Computed values

| crystal | symmetry | case | method | calculated smallest valence-to-conduction band gap at the same k-point [eV] | lab value |
|---|---|---|---|---|---|
| BaTiO$_{2}$S | Pm, #6 | uniaxially strained by -2.4% along [010] | DFT-HSE06 | 2.777 | - |
| Hf$_{2}$SSe$_{3}$ | P3m1, #156 | - | GW (G₀W₀@LDA) | 1.822 | Hf2SSe3 (alloy, P-3m1): band gap = 1.35 eV (300 K, optical absorption edge) |
| cubic BaTiO3 | Pm-3m | - | DFT-PBE | 1.842 | band gap = 3.41 eV (thermal gap from high-temperature equilibrium conductivity (above 600 C), conductivity minimum vs PO2) |
| hexagonal zinc(II) sulfide | - | - | PBE0@PBE | 3.963 | band gap = 3.91 eV (2H, 2 K, gap at Gamma) |
| Lu2CdSe4 | Fd-3m | +1.5% biaxial strain in the (110) plane, other dimensions held | HSE06@PBE | 1.450 | - |
| sinoite (disilicon dinitride oxide) | - | (100) biaxial strain, ε = +2% | PBE0@PBE | 7.038 | - |
| YPb2NbO6 | P4/mmm | on the lattice of ScPb2NbO6 | mBJ | 1.570 | - |
| SiGeO$_{4}$ | P2$_{1}$, #4 | (001) biaxial strain, ε = -3% | DFT-HSE06 | 6.237 | - |
| LiAgS | F$\bar{4}$3m, #216 | - | GW (G₀W₀@PBE) | 1.145 | - |
| bismuth trisulfide | - | nanosheet, isotropic in-plane strain of -2% | PBE0@PBE | 2.696 | - |
| InAlPAs | Pmm2 | at 0.5 GPa | SCAN | 1.552 | - |
| Al2PAs | R3m | - | B3LYP | 3.509 | - |
| strontium gallium tantalate | I4/m, #87 | uniaxially strained by -3% along [001] | HSE06@PBE | 5.996 | - |
| In$_{2}$GaAlO$_{6}$ | P$\bar{6}$m2, #187 | (0001) biaxial strain, ε = +1% | rSCAN | 2.378 | - |
| SnPtS$_{4}$ | P$\bar{3}$m1, #164 | - | GW (G₀W₀@PBE) | 1.994 | - |
| Zn$_{4}$SeTe$_{3}$ | P3m1, #156 | - | WC | 0.482 | - |